DFT results

DFT-r2SCAN gives In23Sc8W [P4/mmm] a G of 32 GPa and an E of 84 GPa.

DFT-r2SCAN gives the (411) surface of Zr4TaAl3 [I4/mcm] an adsorption energy of intact H2 (r²SCAN) of -0.58 eV.

DFT-r2SCAN predicts that the (100) face of CeNi2Sn2 [P4/nmm] has a work function φ of 4.08 eV.

DFT-r2SCAN gives PbPd16Si15 [Cm] a net spin moment of 0.00 μB per atom.

DFT-r2SCAN gives O6SrTa2 [Pnma] a hole polaron level depth (ε_pol − E_VBM) of 2.18 eV and a hole self-trapping energy of 0.82 eV.

r2SCAN+rVV10 gives the (102) face of BrIPb [Pnma] a γ_surf of 0.30 J/m².

DFT-HSE06 gives ordered Sn0.5Ge0.5O2 [P21/c] a calculated Eg (direct) of 3.05 eV.

DFT-r2SCAN predicts that Si24Ta11Zr [C2] has a G of 150 GPa and an E of 357 GPa.

optB86b-vdW gives Ba4Cu [R-3m] a net spin moment of 0.00 μB per atom.

r2SCAN+rVV10 gives the (01-15) face of LiSbTe2 [R-3m] a γ_surf of 0.40 J/m².

r2SCAN+rVV10 predicts that In3MgPd [C2/m] has a calculated VBM–CBM gap of 0.00 eV.

DFT-r2SCAN predicts that the (310) surface of Ti3InN [Pm-3m] has a work function φ of 3.73 eV.

DFT-r2SCAN predicts that the (100) face of CaGe2Pd5 [Immm] has a γ_surf of 1.22 J/m².

PBEsol ΔSCF, scaled to measurement gives Al2O6Sr3 [I4/mmm] an estimated lowest 4f→5d absorption energy of Ce³⁺ of 1.86 eV.

PBE0 predicts that Ca24Hf3O32Ru [Pm-3m] has a mass density of 4.07 g/cm3 and a decomposition energy (negative if stable) of -1 meV atom⁻¹.

DFT-r2SCAN predicts that Al5Hf2Mg [Pbam] has a transport spin polarization (negative if minority spins dominate) of 0.00 %, an ωp,min over all directions of 4.79 eV, a largest principal plasma frequency of 5.29 eV, a resistivity–mean free path product of 15.6 10⁻¹⁶ Ω m², a best-axis ρλ product of 15.1 10⁻¹⁶ Ω m² and a resistivity–mean free path product along the least favorable axis of 16.5 10⁻¹⁶ Ω m².

r2SCAN+rVV10 predicts that the (01-12) face of Cs2F6Hf [P-3m1] has a γ_surf of 0.28 J/m².

DFT-HSE06 gives Ta4Nb8O28ClF3 [Cmmm] a calculated band-gap energy (incl. SOC) of 3.29 eV, a mass density of 6.22 g/cm3 and a decomposition energy (negative if stable) of 66 meV atom⁻¹.

DFT-r2SCAN predicts that the (21-30) surface of CaCu5-type LaNi5 [P6/mmm] has a work function φ of 3.49 eV. Experiment gives LaNi5 (phase not stated) a work function of 3.47 eV (1200 to 1450 K, thermionic, at maximum emission current, thermionic emission).

DFT-HSE06 predicts that HLiO3PRb [C2] has a calculated VBM–CBM gap of 7.71 eV.

r2SCAN+rVV10 gives F7Tl3U [Cm] a mass density of 7.69 g/cm3, a decomposition energy (negative if stable) of 37 meV atom⁻¹ and a cohesive energy of the solid of 4.63 eV/atom.

DFT-r2SCAN gives the (010) face of CuNiSe2 [P-1] a work function φ of 5.55 eV.

DFT-r2SCAN predicts that ScHfCN [R3m] has a G of 172 GPa and an E of 410 GPa.

G0W0@r2SCAN gives SrCa4O5 [C2/m] (atoms: as cut) a bandgap calculated with G0W0 of 6.28 eV.

RPBE against the same mixture relaxed again gives Ge6InTe8 [R-3] (compare: mixture) an energy above the competing-phase mixture (RPBE) of 74 meV atom⁻¹.

HSE06 with spin-orbit coupling where it matters, at 300 K gives Ti4As2O11 [C2/c] an electron density-of-states effective mass (HSE06) of 2.82 m_0.

DFT-r2SCAN gives interstitial Ne in epsilon-Ag3Sn [Pmmn] a ΔV_rel(Ne_i) of 30.2 Å³ and a Ne-induced change in net cell magnetic moment (one atom added) of 0.00 Bohr magnetons.

DFT-HSE06 predicts that Ba3Hf2Se7 [I4/mmm] has a calculated Eg (direct) of 1.34 eV and a calculated band-gap energy (incl. SOC) of 0.95 eV.

DFT-r2SCAN predicts that a neutral Pt vacancy defect in AcAlPt2 [P63/mmc] (Pt-rich) has a formation energy of 1.91 eV.

DFT-r2SCAN predicts that the (01-12) surface of Li4Pd3Ga [R3m] has a γ_surf of 0.99 J/m².

r2SCAN+rVV10 gives orthorhombic LuNiO3 an incompressibility of 215 GPa.

r2SCAN+rVV10 gives CMnN2 [R-3m] a maximum atomic magnetic moment μ_max of 4.16 Bohr magnetons, a Js of 0.00 T and an energy of the lowest non-ferromagnetic order relative to the ferromagnetic state of -70 meV per magnetic atom.